We ran r2SCAN on chalcopyrite SnZnN2 (I-42d) and found that its unit-cell edge length a is 4.746 Å, its c is 9.575 Å, its density is 6.533 g cm⁻³ and its mean nearest-neighbor separation is 2.057 Å.
When L10 CuAu (P4/mmm) (+1% uniaxial strain along [110]) is calculated with EAM (force field), the volume per atom is 14.4 A^3/atom. When unstrained CuAu (P4/mmm) is measured, the volume is 14.39 Å³/atom (diffraction).
When Au2Sr2AsPO8 (Amm2) is calculated with r2SCAN, the hole effective mass mh* harmonically averaged over directions is 1.218 m₀.
We ran GW (G0W0@HSE06) on the sodium magnesium antimonide NaMg4Sb3 (P4/mmm) (at 2 GPa) and found that its computed electronic band gap is 0.73 eV.
We ran HSE06 on YAg2Zn2 (I4/mmm) (+1.2% biaxial strain in the (110) plane) and found that its softest optical mode frequency at q = 0 (negative if unstable) is 85.03 cm⁻¹.
We ran r2SCAN on Sn3Ga3Au2CuZr3 (P-1) and found that its E_form is -0.40 eV atom⁻¹.
When MgGa3 (P4/mmm) is calculated with r2SCAN, the E_form is -0.05 eV atom⁻¹.
When Sn7Ge3PbSi (P3m1) (at 4.5 GPa) is calculated with PBEsol+D3, the electronic density of states near the Fermi level (within about 0.4 eV) is 0.093 states/eV per atom.
When the calcium tin nitride CaSnN2 (I-42d) is calculated with PET-OMAD-S (machine-learned potential), the E_form is -0.53 eV atom⁻¹.
We ran HSE06 on CuAlSe2 (P42/m) and found that its volume per atom is 28.8 A^3/atom. In experiments on CuAlSe2 (I-42d), the volume is 21.54 Å³/atom (diffraction).
We ran LDA on the calcium gallium oxide Ca3GaO (Pm-3m) (+1.6% biaxial strain in the (001) plane) (remark: doubtful: the k-mesh, or the interpolation on it, may be too coarse) and found that its volume per atom is 20.6 A^3/atom.
When the silver copper titanium selenide Ag2Cu2TiSe4 (I-42m) is calculated with MACE-MPA-0 (machine-learned potential), the E_form is -0.48 eV atom⁻¹.